formula	symmetry	case	experiment	functional	remark	result
NaAgF$_{2}$	R-3m	-	-	r2SCAN	-	lowest q = 0 optical phonon frequency ν$_{opt}$ (minus sign if imaginary) 83.46 cm⁻¹; average electronic part of the relative permittivity 3.005; mean long-wavelength refractive index 1.734; Δn (n$_{e}$ − n$_{o}$) -0.195
Ba$_{2}$LaTaO$_{6}$	I4/m	-	-	HSE06	-	calculated band gap E$_{g}$ 5.1 eV
Y$_{4}$Ge$_{2}$Br$_{3}$Cl	Cm	-	-	PET-MAD-S 1.6+D3(BJ) (machine-learned potential)	-	formation energy from the elements -1.9 eV atom⁻¹
Zr$_{2}$MoN	Immm	-	-	mBEEF	-	mean atomic volume 17 Å³/atom
Cu$_{5}$Ga	Cmmm	-	-	LDA	-	calculated band gap E$_{g}$ 0.0 eV
LuScIn	P4/nmm	-	-	PBEsol	-	resistivity–mean free path product in the basal plane 16.61 10⁻¹⁶ Ω m²; ρ × λ parallel to the c axis 26.51 10⁻¹⁶ Ω m²; Voigt-Reuss-Hill Poisson ratio ν$_{VRH}$ 0.350
FrCs$_{2}$I$_{3}$Br$_{6}$	C2/m	-	-	PET-MAD-S 1.6 (machine-learned potential)	-	lowest q = 0 optical phonon frequency ν$_{opt}$ (minus sign if imaginary) 23.62 cm⁻¹
Ba3SrGa4Si4	P-6m2	-2.25% uniaxial strain along [0001], other dimensions held	-	r2SCAN	-	lowest q = 0 optical phonon frequency ν$_{opt}$ (minus sign if imaginary) -26.35 cm⁻¹
SrGeF$_{6}$	Fm-3m	-	-	PET-MAD-S 1.6 (machine-learned potential)	-	lowest q = 0 optical phonon frequency ν$_{opt}$ (minus sign if imaginary) -34.07 cm⁻¹
InSnGaF$_{6}$	P3	-	-	r²SCAN+rVV10	doubtful	hole eff. mass (directional harmonic avg.) 3.845 m0
ordered Mg$_{0.2}$Zn$_{0.8}$S	I-4m2	-	-	LDA	-	hole eff. mass (directional harmonic avg.) 0.427 m0
SnSe	P3m1	-2.4% biaxial strain in the (0001) plane	unstrained SnSe (Pnma): density = 6.179 g/cm³	r²SCAN+rVV10	-	unit cell dimension a 3.827 Å; unit-cell parameter c 4.729 Å; theoretical density 5.474 g/cc; ⟨d$_{NN}$⟩ 2.718 Å; shortest center-to-vertex distance in the Sn coordination polyhedron 2.718 Å; maximum first-shell bond length around tin 2.718 Å
BN	Fmm2	at 1 GPa	BN (hexagonal (h-BN), P63/mmc): smallest direct gap = 6.45 eV (film, doped, 300 K, photocurrent excitation spectroscopy)	AK13	-	calculated minimum direct band gap 5.338 eV
K$_{2}$Li$_{2}$ZrSe$_{4}$	C2/m	-	-	PBEsol	doubtful	average electronic part of the relative permittivity 6.687; mean long-wavelength refractive index 2.586
Y5N	C2/m	-	-	HSE06	-	mean atomic volume 27 Å³/atom
K$_{2}$BaMo$_{2}$O$_{8}$	R-3m	-1% uniaxial strain along [1-100]	-	HSE06+BSE	-	binding energy of the first direct exciton 2.605 eV; spectral position of the lowest-energy bright exciton 3.738 eV; real part of the complex refractive index at 589 nm with excitonic effects 1.846
ordered Ba$_{0.5}$Sr$_{0.5}$Mg$_{2}$	F-43m	-	-	MS0	-	DOS near E$_{F}$ (about ±0.2 eV) 0.859 states/eV per atom
Ag2TiSTe2	Cmc21	-	-	HSE06	doubtful: a reported test of magnetic order or of stability may not show what is said of it	calculated band gap E$_{g}$ 0.5 eV
Sc2S3	C2/m	-1.5% uniaxial strain along [010]	-	PBEsol	-	strain-induced change in total energy 1.681 meV/atom; σ (uniaxial, tension positive) -1.756 GPa
Pd$_{2}$Ge	P4/nmm	-	-	LDA	-	DOS near E$_{F}$ (about ±0.2 eV) 0.175 states/eV per atom; E − E(P-62m) 59.55 meV/atom
GaAlB$_{3}$N$_{5}$	R3m	-	-	PBEsol	-	C13 102.2 GPa; C33 738.8 GPa; C44 130.0 GPa; Voigt-Reuss-Hill Poisson ratio ν$_{VRH}$ 0.247; theoretical Vickers hardness (H$_{v}$, empirical model) 24.85 GPa; aggregate compressional wave velocity V$_{P}$ 10.77 km s⁻¹
ordered Mg$_{0.75}$Hg$_{0.25}$Se	P-43m	+1.6% biaxial strain in the (111) plane	-	PET-MAD-S 1.6 (machine-learned potential)	-	orientation-averaged phonon thermal conductivity at room temperature 3.381 W/(m·K); κ$_{lat}$ ⊥ c at room temperature 3.377 W/(m·K); c-axis lattice thermal conductivity at room temperature 3.388 W/(m·K); directionally averaged lattice thermal conductivity at room temperature without isotope scattering 3.473 W/(m·K)
MgInBi	F-43m	-	-	PBEsol	-	calculated band gap E$_{g}$ 0.0 eV
Cs$_{2}$SiClBr$_{5}$	I4mm	-	-	PET-OMAD-S+D3(BJ) (machine-learned potential)	-	mean atomic volume 30 Å³/atom